DFT results

| Crystal | Symmetry | System | experimental value | Functional | Remark | Result |
|---|---|---|---|---|---|---|
| Sc3Ir2Ga3 | P31m | Lu substituting for Sc, 1 in 9 | - | r²SCAN | - | substitution energy 0.1 eV |
| BiGeSc4Te2 | P2/m | - | - | HSE | - | density of states within about 0.4 eV of the Fermi level 0.297 states/eV per atom; shear modulus (Hill average) 43.00 GPa; Young's modulus (Hill average) 107.0 GPa; Poisson's ratio (Hill average) 0.243; longitudinal speed of sound in a polycrystal 4.588 km/s; transverse speed of sound in a polycrystal 2.671 km/s |
| Cs2NaMnH6 | P-3m1 | (11-20) surface, 12.4 Å film | - | HSE | - | electron affinity 1.4 eV |
| MgO4Os | - | (010)-oriented film, t_film ≈ 13 Å, surface ∥ parent {110}_tet, S replacing the outermost O | - | GGA-PBEsol | - | theoretical band gap 0.0 eV |
| ytterbium oxybromide (YbOBr) | P4/nmm | - | - | sX-LDA | 4f levels left out | theoretical smallest direct gap 5.321 eV |
| CoNa6Se4 | P6_3mc | neutral sodium-site vacancy (V_Na) (16-fold site), 44-atom supercell | - | r2SCAN+rVV10 | - | net spin moment of the cell 13 μB; largest spin moment on one atom 2.499 μB |
| CsClF2 | C2/m | - | - | GGA-PBEsol | without LO-TO splitting | top optical phonon 456 cm-1 |
| PuSe | Fm-3m | Hf substituting for Pu, 1 in 16 | - | vdW-DF2 | - | density of states within about 0.4 eV of the Fermi level 2.571 states/eV per atom; spin polarisation near the Fermi level 87.74 %; net spin moment of the cell 84.95 μB; largest spin moment on one atom 5.447 μB |
| stannite-type Cu2GeTe4Zn | - | niobium incorporated on the germanium sublattice (Nb_Ge), substituted fraction x = 1/5 | - | PBEsol+DMFT | - | largest lasting moment of a d shell in the paramagnet 1.105 μB; largest instantaneous moment of a d shell 1.965 μB |
| CuPd3Zn2 | P4/mmm | neutral palladium-site vacancy (V_Pd) (next to 4 Cu, 6 Pd and 4 Zn), 24-atom supercell | - | LDA | - | density of states within about 0.4 eV of the Fermi level 0.297 states/eV per atom |
| AlGa2N3 | P3m1 | carbon incorporated on the nitrogen sublattice (C_N) (site 2 of 6), dopant: C, 16.7% | AlGa2N3 (alloy, P63mc): band gap 4.09 eV (film, photoluminescence peak) | LDA | doubtful | theoretical widest gap near the Fermi level 0.854 eV |
| Co2Fe3Ni6Pt | P3m1 | - | - | optB88-vdW | - | density of states within about 0.4 eV of the Fermi level 1.255 states/eV per atom; spin polarisation near the Fermi level -54.60 %; largest spin moment on one atom 2.644 μB |
| MoV8 | I4/mmm | (100) facet, t_film = 4.5 Å | - | HISS | doubtful: it includes the strain energy of another functional's geometry | surface energy 2.8 J/m2 |
| HfMg3N6Ti2 | C2/m | - | - | GGA-PBEsol | - | lowest optical phonon at the zone centre (negative if imaginary) 62.77 cm⁻¹ |
| BrS5Sn3Te2Zr | Cm | dopants on nearby sites | - | r²SCAN | doubtful: the reference from which the result counts may be unsound | interaction energy of the pair (negative for attraction) -0.073 eV |
| ZrNbTe4 | P-3m1 | V substituting for Nb, 1 in 4 | - | r2SCAN+rVV10 | - | density of states within about 0.4 eV of the Fermi level 0.402 states/eV per atom; spin polarisation near the Fermi level 9.60 %; net spin moment of the cell 2.946 μB; largest spin moment on one atom 2.209 μB |
| PtZn3 | Pmmn | (100) facet, t_film = 4.4 Å | - | r²SCAN | - | mean distance to the nearest neighbour 2.562 Å; distance between the film's outermost nuclei 2.462 Å; shortest distance between two atoms 2.528 Å |
| ordered WGe0.75Si1.25 | Amm2 | - | - | GGA-PBEsol | - | density of states within about 0.4 eV of the Fermi level 0.184 states/eV per atom |
| MnFe2Pt2Ni5 | P4mm | Ga substituting for Ni (site 5 of 5), 20% Ga | - | LDA | - | density of states within about 0.4 eV of the Fermi level 1.186 states/eV per atom; spin polarisation near the Fermi level -15.70 %; net spin moment of the cell 9.399 μB; largest spin moment on one atom 2.536 μB |
| BaZn5 | Cmcm | Ca substituting for Ba, 1 in 4 | - | GGA-PBEsol | - | substitution energy 0.2 eV |
| SrCuAlN | P4/nmm | - | - | r2SCAN+D3(BJ)-ATM+SOC | - | density of states within about 0.4 eV of the Fermi level 0.255 states/eV per atom |
| Ba3NaO9Ta2 | P-3m1 | neutral tantalum-site vacancy (V_Ta), supercell size: 45 atoms, reference: pure elements | - | GGA-PBEsol | - | defect formation energy 15.2 eV |
| Co2GaIr2Mn2Si | P-4m2 | indium incorporated on the gallium sublattice (In_Ga), substituted fraction x = 1/4 | - | r²SCAN | - | substitution energy 1.1 eV |
| ordered MgTe0.25S0.75 | Amm2 | - | - | HSE | - | energy of formation -1.4 eV/atom |